Computed values

Calculations on BiTiS2 (space group P-6m2, #187) (in the TiBiSe2 lattice) with HSE06 hybrid DFT yield a mean density of states in a window of roughly ±0.2 eV centred on EF of 0.137 states/eV per atom, a spin polarization around the Fermi energy of 13.63 % and a largest single-site spin moment (m_max) of 0.820 μ_B.
Calculations on In2AgLiSeS3 (space group P1, #1) with HSE06 hybrid DFT yield a calculated density of 4.376 g/cm³, an average nearest-neighbor distance of 2.489 Å, a lattice constant a of 5.852 Å, a b-axis length of 5.920 Å, a cell parameter along the c axis of 7.037 Å and a mean bond length at the S site for 4-fold coordination of 2.497 Å.
With r2SCAN meta-GGA, we obtain for Ga5Al2P3Sb4 (space group R3m) a cell volume per atom of 25.1 Å³ per atom.
Calculations on TaTi3Mo4 (space group Pmmm) with HSE06 hybrid DFT yield an incompressibility of 198 GPa.
Calculations on Sn2GaCuO6 (space group R3, #146) with SevenNet-l3i5 (machine-learned potential) yield a cell volume per atom of 11.8 Å³ per atom.
Calculations on Cu2SiS3 (space group Imm2, #44) with r2SCAN meta-GGA yield a cell volume per atom of 17.4 Å³ per atom.
Calculations on CaGa2Te4 (space group P-42m) with AK13 (remark: doubtful) yield a hole effective mass mh* harmonically averaged over directions of 1.442 m0.
Experimentally, OsSb2 (Pnnm) has a band gap of 0.2 eV. Calculations on marcasite-type osmium diantimonide with BLYP yield a theoretical VBM–CBM gap of 0.38 eV.
Calculations on AlCu3S4 (space group I-42m, #121) (+0.75% strain applied along the [001] axis) with HSE06 hybrid DFT yield a theoretical VBM–CBM gap of 0.00 eV.
Calculations on TiGe (space group Immm, #71) with HSE03 yield a theoretical VBM–CBM gap of 0.00 eV.
Calculations on ordered Cd0.5Hg0.5S (space group P-4m2, #115) (SL with (m, n) = (3, 3)) with r2SCAN meta-GGA yield a theoretical VBM–CBM gap of 0.51 eV.
With PBEsol+D3, we obtain for Mg3HgS4 (space group Cmmm) a heat of formation of -1.20 eV per atom.
With MACE-MPA-0 (machine-learned potential), we obtain for Ru2YSi2 (space group Fmmm, #69) a highest Γ-point phonon frequency of the simulation cell of 373.9 1/cm.
Calculations on B2 GaCo (space group Pm-3m, #221) (under an applied pressure of 9 GPa) with SCAN yield a theoretical VBM–CBM gap of 0.00 eV.
With PBE0, we obtain for Pb5S4Te (space group R-3m) (+2% biaxial strain in the (11-20) plane) a cell volume per atom of 28.8 Å³ per atom.
Calculations on BaSeBr (space group Immm, #71) with HSE03 yield a theoretical direct gap Eg,dir of 2.594 eV.
With DFT (PBEsol), we obtain for CsNaTe (space group F-43m, #216) a hole effective mass mh* harmonically averaged over directions of 2.570 m0, an elastic tensor component C11 of 22.79 GPa, an elastic tensor component C12 of 9.56 GPa and an elastic tensor component C44 of -4.09 GPa.
Calculations on GaRh2Mg (space group Fm-3m, #225) with HSEsol yield a cell volume per atom of 13.5 Å³ per atom.
With HISS, we obtain for In3Rh4Pd2Gd3 (space group Imm2, #44) (remark: doubtful: the cell and its end members may not have kept one structure) a GdPd2In–GdRh2In mixing energy (Fm-3m endmembers as reference) of 45.38 meV atom⁻¹.
With r2SCAN meta-GGA, we obtain for CuAl2-type iron digermanide (-2.4% strain applied along the [001] axis) a cell volume per atom of 14.1 Å³ per atom.
Calculations on VTaCaO6 (space group Cm, #8) with vdW-DF2 yield a heat of formation of -3.17 eV per atom.
With rVV10, we obtain for Cu2SbNS8 (space group C2, #5) an incompressibility of 22 GPa.
Calculations on V3P (space group Pm-3n) with r2SCAN meta-GGA yield a cell volume per atom of 12.2 Å³ per atom.
Calculations on Au5Al3 (space group Cmmm) with vdW-DF-cx yield a cell volume per atom of 16.5 Å³ per atom.
Calculations on ordered CdSiP1.5As0.5 (space group C2, #5) with DD-RSH-CAM yield a theoretical VBM–CBM gap of 1.90 eV.
Calculations on ordered Mo0.25W0.75S3 (space group P4, #75) with r2SCAN+rVV10 (remark: doubtful: it includes the strain energy of another functional's geometry) yield a WS3–MoS3 mixing energy (P4/ncc endmembers as reference) of -0.113 meV atom⁻¹.
Calculations on SnLa2BaO6 (space group R3, #146) with HSE06 hybrid DFT (remark: without LO-TO splitting) yield a highest phonon wavenumber at q = 0 (without LO–TO splitting) of 574 1/cm.
Measurements on LaPb3 (Pm-3m) find a volume of 29.52 Å³/atom (diffraction). With r2SCAN meta-GGA, we obtain for LaPb3 (space group R-3m) a cell volume per atom of 30.3 Å³ per atom.
Calculations on Bi2TeO6 (space group Ccce) (on the lattice of Bi2SeO6) with DFT (PBEsol) yield a minimum optical phonon frequency ω_min at the Γ point (imaginary modes negative) of -68.40 1/cm.
With HISS, we obtain for RuAl7 (space group Cmmm) a theoretical VBM–CBM gap of 0.00 eV.
Calculations on In3Al2P2Sb3 (space group R3m) (-1.5% biaxial strain in the (0001) plane) with r2SCAN meta-GGA yield a minimum optical phonon frequency ω_min at the Γ point (imaginary modes negative) of 30.55 1/cm.
Calculations on stannite Cu2CdSiTe4 (space group I-42m) with DFT-LDA yield a cell volume per atom of 27.2 Å³ per atom.